{"compound": "α-Sn", "system": "+1.2% biaxial strain parallel to (111)", "method": "DFT-PBEsol", "average volume per atom [Å^3/atom]": 36, "expt.": "unstrained Sn (Fd-3m): volume = 34.19 Å³/atom (diffraction)"}